First-principles data

DFT-PBEsol predicts that PbGeCO [P3m1] has a formation enthalpy of 0.39 eV atom⁻¹.
DFT-PBEsol predicts that Hg₁₁Ga₄P₄Cl₁₆ [C2/m] (uniaxial strain ∥ [001]: +1%) has a calculated E_g (direct) of 2.580 eV.
DFT-r2SCAN predicts that RuNiGeSi [Pmn2₁] (uniaxial strain ∥ [100]: -2%) has a lattice constant a of 3.034 Å, a lattice constant b of 5.538 Å, a c-axis lattice parameter of 6.323 Å, a crystal density of 8.144 g cm⁻³, a mean nearest-neighbor separation of 2.361 Å and a min. Ge–1NN distance of 2.393 Å.
DFT-r2SCAN gives B1 aluminum nitride a bulk modulus B of 274 GPa. Experimentally, it has a bulk modulus of 295 GPa (powder, diamond anvil cell equation of state).
DFT-PBEsol gives TaAs [Fm-3m] a bulk modulus B of 170 GPa.
DFT-PBE predicts that SnSi₃C₂Ge₂ [Pmm2] has a formation enthalpy of 0.43 eV atom⁻¹.
optB86b-vdW gives galena (PbS) [Fm-3m] (+1.5% biaxial strain in the (001) plane, other dimensions held) a lowest zone-centre optic mode frequency (negative when imaginary) of 35.23 cm-1.
PBE+D3 gives Rb₅PI₂ [P4/mmm] a V/N of 53.8 Å3/atom.
MACE-MPA-0+D3(BJ) (machine-learned potential) predicts that ScAlN2 [C2/m] (+0.8% biaxial strain in the (010) plane) has a strain energy of 1.975 meV atom⁻¹ and a mean biaxial stress (tension positive) of 3.967 GPa.
DFT-PBE predicts that PbSi₂Ge₃ [Cm] ((100) in-plane biaxial strain of +2.25%, no out-of-plane cell relaxation) has a calculated band-gap energy of 0.00 eV.
DFT-PBEsol gives Si₅C [I4̄m2] (uniaxial strain ∥ [001]: -2%) a density of states within about 0.2 eV of the Fermi energy of 0.062 states/eV per atom.
optB88-vdW gives Pt₂Ni₂GeSi₃ [Pm] ((001) in-plane biaxial strain of +1.6%, no out-of-plane cell relaxation) a density of states within about 0.2 eV of the Fermi energy of 0.245 states/eV per atom.
DFT-PBEsol gives SrAuSi3 [I4mm] (+2.25% biaxial strain in the (001) plane, other dimensions held) a mean nearest-neighbor separation of 2.683 Å, a min. Si–1NN distance of 2.528 Å and a distance from silicon to the furthest atom in its first coordination sphere of 2.556 Å.
DFT-PBE predicts that Li5HfP3 [C2/c] (-1.6% biaxial strain in the (001) plane) has a lattice constant a of 13.09 Å, a lattice constant b of 5.924 Å, a c-axis lattice parameter of 8.503 Å, a crystal density of 3.247 g cm⁻³, a mean nearest-neighbor separation of 2.517 Å and a min. Li–1NN distance of 2.487 Å.
PET-OMat-S (machine-learned potential) gives GaScN₂ [R3m] a V/N of 13.3 Å3/atom.
DFT-PBEsol gives InGaAlP3 [Imm2] a lattice constant a of 3.947 Å, a lattice constant b of 3.954 Å, a c-axis lattice parameter of 16.82 Å, a crystal density of 3.852 g cm⁻³ and a mean nearest-neighbor separation of 2.397 Å.